In experiments on CaF2 (fluorite, Fm-3m), the band gap is 12.2 eV (low temperature). We ran DFT-r2SCAN on CaF₂ (calcium fluoride) [P4₂/mnm] and found that its r2SCAN-calculated gap in the absence of spin-orbit effects is 7.60 eV. When CaYAuTe₃ [Pnma] is calculated with DFT-r2SCAN, the r2SCAN-calculated gap in the absence of spin-orbit effects is 0.89 eV. When SrCd₃Ti₄O₁₂ [Im-3] is calculated with DFT-r2SCAN, the r2SCAN-calculated gap in the absence of spin-orbit effects is 2.52 eV. When RbTl₂AuO₂ [Pnnm] is calculated with DFT-r2SCAN, the r2SCAN-calculated gap in the absence of spin-orbit effects is 0.77 eV. We ran DFT-r2SCAN on CsAgBeF₄ [P2₁/m] and found that its r2SCAN-calculated gap in the absence of spin-orbit effects is 3.18 eV. We ran DFT-r2SCAN on Na₃Tl₃CaCl₈ [R-3m] and found that its r2SCAN-calculated gap in the absence of spin-orbit effects is 3.31 eV. When Nb₃TeI₇ [P6₃mc] is calculated with DFT-r2SCAN, the r2SCAN-calculated gap in the absence of spin-orbit effects is 0.69 eV. We ran DFT-r2SCAN on LiTl2CuS2 [Ibam] and found that its r2SCAN-calculated gap in the absence of spin-orbit effects is 0.59 eV. When SrY₂TiN₄ [Cmcm] is calculated with DFT-r2SCAN, the r2SCAN-calculated gap in the absence of spin-orbit effects is 1.76 eV. We ran DFT-r2SCAN on CaAsO₂I [P2₁/m] and found that its r2SCAN-calculated gap in the absence of spin-orbit effects is 3.23 eV. We ran DFT-r2SCAN on Rb2HfCl4F2 [C2/m] and found that its r2SCAN-calculated gap in the absence of spin-orbit effects is 4.73 eV. We ran DFT-r2SCAN on WCl₆ (tungsten hexachloride) [R-3] and found that its r2SCAN-calculated gap in the absence of spin-orbit effects is 1.87 eV. Experimentally, AsS (P21/c) has a band gap of 2.4 eV (single crystal, photoconductivity threshold). We ran DFT-r2SCAN on AsS (arsenic monosulfide) [C2/m] and found that its r2SCAN-calculated gap in the absence of spin-orbit effects is 0.42 eV. We ran DFT-r2SCAN on KBe₂B₂O₄(BO₃) [Pmn2₁] and found that its r2SCAN-calculated gap in the absence of spin-orbit effects is 5.53 eV. We ran DFT-r2SCAN on NaIr(SO₄)₂ [C2/m] and found that its r2SCAN-calculated gap in the absence of spin-orbit effects is 2.26 eV. We ran DFT-r2SCAN on MgCd₂O₃ [Cc] and found that its r2SCAN-calculated gap in the absence of spin-orbit effects is 1.05 eV. When C₁₄H₁₃N₃O₃S [P2₁] is calculated with DFT-r2SCAN, the r2SCAN-calculated gap in the absence of spin-orbit effects is 3.55 eV. We ran DFT-r2SCAN on K₂Na₂CeS₄ [C2/m] and found that its r2SCAN-calculated gap in the absence of spin-orbit effects is 1.29 eV. We ran DFT-r2SCAN on C₁₇H₁₃NO [P-1] and found that its r2SCAN-calculated gap in the absence of spin-orbit effects is 2.32 eV. We ran DFT-r2SCAN on LiSrGaP₂ [C2/m] and found that its r2SCAN-calculated gap in the absence of spin-orbit effects is 1.09 eV. We ran DFT-r2SCAN on Y₂ZnTiO₆ [P2₁/c] and found that its r2SCAN-calculated gap in the absence of spin-orbit effects is 3.49 eV. We ran DFT-r2SCAN on C16H6AuCuF10N2 [P1] and found that its r2SCAN-calculated gap in the absence of spin-orbit effects is 2.75 eV. We ran DFT-r2SCAN on Rb₂CdZn₂O₄ [C2/m] and found that its r2SCAN-calculated gap in the absence of spin-orbit effects is 1.68 eV. When δ-lanthanum metaborate is calculated with DFT-r2SCAN, the r2SCAN-calculated gap in the absence of spin-orbit effects is 5.03 eV. When aleksite (PbBi₂Te₂S₂) is calculated with DFT-r2SCAN, the r2SCAN-calculated gap in the absence of spin-orbit effects is 0.66 eV. When CsPaI₆ [R-3m] is calculated with DFT-r2SCAN, the r2SCAN-calculated gap in the absence of spin-orbit effects is 1.24 eV. When Cs₃SbS₄·H₂O [P2₁/c] is calculated with DFT-r2SCAN, the r2SCAN-calculated gap in the absence of spin-orbit effects is 2.74 eV. We ran DFT-r2SCAN on C12H15N5O3 [P-1] and found that its r2SCAN-calculated gap in the absence of spin-orbit effects is 3.21 eV. We ran DFT-r2SCAN on C₁₀H₁₀K₂O₈S₂ [P2₁/c] and found that its r2SCAN-calculated gap in the absence of spin-orbit effects is 2.97 eV. We ran DFT-r2SCAN on Y₄RuCl₄ [C2/c] and found that its r2SCAN-calculated gap in the absence of spin-orbit effects is 0.69 eV. When AgSnAsTe3 [P21/m] is calculated with DFT-r2SCAN, the r2SCAN-calculated gap in the absence of spin-orbit effects is 0.44 eV. We ran DFT-r2SCAN on KAg₂AsO₄ [I-42m] and found that its r2SCAN-calculated gap in the absence of spin-orbit effects is 0.66 eV.